Calculated properties

## monoclinic C6N4S2Cl2 in #14
r2SCAN+rVV10 results
volume: 14.9 Å³/atom
experiment: volume 15.53 Å³/atom (293 K, diffraction)

## tetragonal SnGa4Sb2Te in #115
r2SCAN+rVV10 results
theoretical band gap: 0.00 eV